Calculated properties

With r²SCAN, we obtain for Ga$_4$PAs$_3$ (space group Amm2) (+3% (001) biaxial strain) a longest distance from P to its first shell of neighbours of 2.433 Å and a strain normal to the (001) plane of -2.607 %. As measured, unstrained In2S3 (β, I41/amd) has a smallest direct gap of 2.03 eV (300 K, optical). With HSE06@PBE, we obtain for In2S3 (space group R-3c) (+1.5% biaxial strain in the (11-20) plane) a calculated smallest direct gap of 1.505 eV. Calculations on Ge$_3$Si (space group P$\bar{4}$m2) with revPBE yield a bulk modulus of 63 GPa. With r²SCAN, we obtain for trigonal CoNiPtSi6 (space group P3m1, No. 156) a volume of 13.7 Å³ per atom. Calculations on a 2D form of In$_2$SeS with r²SCAN (remark: doubtful) yield an ionization potential of 6.33 eV. With SCAN, we obtain for Hf2TaNbC4 (space group P2/m) a density of states within about 0.4 eV of the Fermi level of 0.280 states/eV per atom. In experiments on unstrained GaN (P63mc), the electronic permittivity is 5.3. In experiments on unstrained GaN (hexagonal, P63mc), the refractive index is 2.4. Calculations on wurtzite GaN (space group P6$_3$mc) (+1.5% (0001) biaxial strain) with PBE yield a lowest optical phonon at the zone centre (negative if imaginary) of 137.4 cm⁻¹, a mean electronic relative permittivity of 6.163 and a long-wavelength refractive index (mean over directions) of 2.483. Calculations on BaCaTi$_2$O$_6$ (barium calcium titanium oxide) (space group Cm) with r²SCAN yield a volume of 12.2 Å³ per atom. Calculations on Sr2ScVO6 (space group P4/mmm) with PET-OMAD-S (machine-learned potential) yield a lowest optical phonon at the zone centre (negative if imaginary) of -350.9 cm⁻¹. Calculations on NaLiAl$_2$O$_4$ (sodium lithium aluminum oxide) (space group C2/m) with HSE06@PBE (remark: doubtful: the step to a band edge, which was taken from another method's bands, may not hold here) yield a calculated band gap of 7.45 eV. Calculations on Cd5ZnSSe5 (space group Cm) with LAK yield a calculated band gap of 1.50 eV. Calculations on purple plague (AuAl2) (space group Fm-3m) with PBEsol yield a density of states within about 0.2 eV of the Fermi level of 0.300 states/eV per atom and a mean Fermi velocity of 11.03 10⁵ m/s. With PBE, we obtain for Ag$_2$MnV$_3$O$_8$ (silver manganese vanadium oxide) (space group R3m) (remark: not the ground state) a mean electron mass of 2.03 electron masses. Calculations on Ba$_4$PbSn$_5$O$_{15}$ (barium lead tin oxide) (space group P4/mmm) (+1% (001) biaxial strain) with PET-OMAD-S (machine-learned potential) yield an energy relative to the unstrained cell of 2.598 meV/atom and a mean in-plane stress, positive in tension of 2.921 GPa. With PBE, we obtain for BaSrNb2O6 (space group P4/mmm) a density of states within about 0.2 eV of the Fermi level of 0.264 states/eV per atom. With PBEsol, we obtain for α-Ta$_2$C (space group P$\bar{3}$m1) (-0.5% (0001) biaxial strain) (remark: doubtful: the k-mesh, or the interpolation on it, may be too coarse) a density of states within about 0.2 eV of the Fermi level of 0.230 states/eV per atom and a mean Fermi velocity of 4.007 10⁵ m/s. With PBEsol, we obtain for MnSiN$_2$ (space group Pna2$_1$) (+2.4% (001) biaxial strain) a net moment of 0.00 μB per atom. Calculations on cubic BaZrO3 (space group Pm-3m) (-2.4% uniaxial strain along [111]) with revPBE yield a mean electron mass of 0.49 electron masses. Calculations on SrAl2TiO6 (space group P4/mmm) with GW (G₀W₀@PBE) yield a calculated smallest direct gap of 1.686 eV. Calculations on GaSiGe$_2$ (space group P2) with LDA yield a density of 5.918 g/cm³, a mean distance to the nearest neighbour of 2.555 Å, a lattice constant a of 2.757 Å, a lattice constant b of 7.074 Å, a lattice constant c of 3.753 Å and a β of the conventional cell of 111.3 °. Measurements on unstrained Ag3Sn (Pmmn) find a Young's modulus of 75 GPa (nanoindentation). With PET-OMAD-S (machine-learned potential), we obtain for the Ag-Sn compound Ag$_3$Sn (space group Pm$\bar{3}$m) (same cell size and shape as Pt$_3$Sn) a shear modulus (Hill average) of 36.93 GPa, a Young's modulus (Hill average) of 103.8 GPa, an elastic constant C11 of 221.9 GPa, an elastic constant C12 of 165.3 GPa, an elastic constant C44 of 44.12 GPa and a Poisson's ratio (Hill average) of 0.406. Calculations on Mn5O8 (space group C2/m) (-2.4% uniaxial strain along [010]) with PBEsol (remark: doubtful: this method may have relaxed the cell to another structure than the given one) yield a longest distance from O to its first shell of neighbours of 2.072 Å and a mean transverse strain of 0.652 %. Calculations on the Ti-Nb-Al compound Ti$_2$NbAl$_9$ (space group C2/m) with r²SCAN yield an energy of formation of -0.45 eV per atom. Calculations on MnFe2PdAs8 (space group P2/m) with PBE yield a largest spin moment on one atom of 0.940 μB. With MS2, we obtain for a 2D form of ZrSSe (same cell size and shape as SnSSe) (remark: doubtful) an ionization potential of 6.20 eV. Calculations on RbWO$_3$ (rubidium tungsten oxide) (space group Pm$\bar{3}$m) with r2SCAN+D3(BJ) yield an energy of formation of -2.27 eV per atom. With PBE+D3(BJ), we obtain for Sn$_3$GeO$_8$ (space group Pmm2) (remark: doubtful: it includes the strain energy of another functional's geometry) an energy relative to the Immm order of 6.323 meV/atom. With PET-OMat-S (machine-learned potential), we obtain for CdCaO$_2$ (cadmium calcium oxide) (space group P$\bar{4}$m2) a bulk modulus of 82 GPa. With PET-OMat-S (machine-learned potential), we obtain for the Mn-Fe compound MnFe$_2$ (space group P$\bar{3}$m1) (-3% (0001) biaxial strain) an energy relative to the unstrained cell of 26.65 meV/atom and a mean in-plane stress, positive in tension of -12.88 GPa. With HSE06@PBE, we obtain for BeCd$_3$S$_2$Se$_2$ (space group P3m1) a calculated smallest direct gap of 1.812 eV. In experiments on unstrained NbTe2 (C2/m), the volume is 26.20 Å³/atom (diffraction). With r2SCAN+D3(BJ), we obtain for monoclinic NbTe$_2$ (+0.8% (001) biaxial strain) a volume of 26.6 Å³ per atom. Calculations on Sn2Sb2Te5 (space group R3m) with r2SCAN+rVV10 yield a volume of 33.1 Å³ per atom.